- ordered SiSbTe2.5Se0.5 (No. 1): MACE-MPA-0+D3(BJ) (machine-learned potential) V/N 30 Å³ per atom
- PdTa (No. 129), -3% biaxial strain parallel to (001): DFT-HSE06 (remark: without LO-TO splitting) highest optical phonon frequency at Γ 218 cm^-1
- ReTa4 (No. 166): DFT-r2SCAN (remark: without LO-TO splitting) highest optical phonon frequency at Γ 193 cm^-1
- AuF2 (Cmce): r2SCAN+D3(BJ) unit-cell edge length a 5.948 Å, unit-cell parameter b 5.888 Å, unit-cell parameter c 5.201 Å, density 8.566 g/cm³, mean nearest-neighbour distance 2.088 Å, distance from fluorine to the closest atom in its first coordination shell 2.088 Å
- Cu2RhW (No. 123): DFT-r2SCAN ΔE_f 0.3 eV per atom
- ordered TiPtSn0.25Si0.75 (No. 215): PET-OMAD-S (machine-learned potential) speed of sound (shear waves, polycrystal) 2.664 km/s, elastic-constant Debye temperature T_D 343.4 K
- AlAu2Zn (No. 8): DFT (LDA) (remark: doubtful: it includes the strain energy of another functional's geometry) ΔE_f -0.3 eV per atom
- CdScLaLi (No. 216): DFT-PBEsol calculated VBM–CBM gap 0.0 eV
- 2H-CrS2: DFT-HSE06 calculated VBM–CBM gap 1.0 eV
- ordered Cd0.25Hg0.75S (No. 215): PET-MAD-S 1.6 (machine-learned potential) (remark: without LO-TO splitting) highest optical phonon frequency at Γ 270 cm^-1
- HfW2O8 (P-3m1), -0.8% biaxial strain in the (0001) plane: rVV10 (remark: doubtful: it relaxed to a cell whose proportions differ from the given one's by over 8%) V/N 16 Å³ per atom
- Ta2Y4LaO12 (No. 8): r2SCAN+D3(BJ)-ATM mixing energy relative to La5Ta2O12 and Y5Ta2O12 in the C2/m structure 16.18 meV/atom
- In2STe2 (No. 44): DFT-HSE06 ΔE_f -0.5 eV per atom
- PdPtNb2 (No. 123): r2SCAN-L ΔE_f -0.5 eV per atom
- TaYN2O (No. 26), lattice parameters set to LaTaN2O values: rSCAN calculated lowest direct band-gap energy E_dir 2.229 eV [experiment: unstrained TaYN2O (alloy, Pnma): band gap = 2.1 eV (diffuse reflectance)]
- ScYO3 (No. 11), lattice parameters set to LaScO3 values: GW (G0W0 from r2SCAN) calculated lowest direct band-gap energy E_dir 4.974 eV
- ZnNiPtSc (No. 119): DFT-r2SCAN lowest zone-center optical phonon frequency (negative if imaginary) 132.9 cm^-1
- moganite (SiO2), +1.5% biaxial strain parallel to (010): SCAN+rVV10 energy relative to the unstrained structure 1.153 meV/atom, mean in-plane stress σ_∥ (positive = tensile) 1.351 GPa
- ScRbO2 (No. 194), at 1.5 GPa: DFT-r2SCAN (remark: without LO-TO splitting) highest optical phonon frequency at Γ 608 cm^-1
- PdPtHf4 (No. 123), +2.4% axial strain along [001] at fixed cross-section: DFT-r2SCAN lowest zone-center optical phonon frequency (negative if imaginary) 55.57 cm^-1
- ZrRh (Pnma), on the lattice of ZrAl: LDA (VWN) density of electronic states g(E) within roughly 0.2 eV on either side of the Fermi level 0.660 states/eV per atom
- FeLiF4 (No. 65): PBEsol+SOC net spin moment 0.0 μ_B/atom
- AlInYLa (No. 216): DFT-HSE06 calculated VBM–CBM gap 0.0 eV
- Mg3Te2S (No. 9), at 1 GPa: vdW-DF-cx V/N 30 Å³ per atom